Simulation summary

## GeSiO$_{4}$ (space group P2$_{1}$2$_{1}$2), (100) plane strained biaxially by +2.4%, remaining dimensions unchanged
DFT-PBEsol results
static dielectric constant: 14.3

## Cu$_{2}$NiCo$_{2}$ (space group Immm)
WC results
remark: doubtful: it includes the strain energy of another functional's geometry
formation energy: 0.10 eV/atom

## Zr$_{2}$LaNaO$_{6}$ (space group I$\bar{4}$2m)
DFT-PBEsol results
remark: doubtful
mean electron effective mass: 1.39 m_e

## AlCu$_{2}$Ag (space group F$\bar{4}$3m)
DFT-PBE results
volume: 14.2 Å³/atom

## SnSi2 (space group P-3m1)
GFN1-xTB (tight binding) results
volume: 25.3 Å³/atom

## Pb3ZrTi2O9 (space group Pmm2), +1% biaxial strain in the (010) plane
DFT (LDA) results
hole mass (harmonic mean over directions): 0.481 m_e
energy relative to the unstrained cell: 1.364 meV/atom
mean in-plane stress, positive in tension: 1.965 GPa

## LiAlI4, sheet, on the lattice of LiFeI4
DFT-PBE results
ionization energy: 5.71 eV

## WZrK$_{2}$O$_{6}$ (space group P4/mmm), P = 3 GPa
DFT-PBE results
density of states within about 0.2 eV of the Fermi level: 0.096 states/eV per atom

## h-BN (space group P6$_{3}$/mmc), +2% axial strain in the [11$\bar{2}$0] direction
GW (G0W0 from PBE) results
calculated band gap: 4.99 eV
lab value: unstrained BN (hexagonal, P63/mmc): band gap 6.4 eV (approximate)

## In$_{3}$AsSb$_{2}$ (space group I4/mmm), -3% (001) biaxial strain
DFT (LDA) results
remark: doubtful: the k-mesh, or the interpolation on it, may be too coarse
density of states within about 0.2 eV of the Fermi level: 0.570 states/eV per atom

## VTi$_{3}$B$_{4}$ (space group Pm)
PET-OMat-S (machine-learned potential) results
volume: 10.3 Å³/atom

## β-TiBr$_{3}$
PBE+D3(BJ) results
volume: 27.4 Å³/atom
lab value: TiBr3 (R-3): volume 28.21 Å³/atom (diffraction)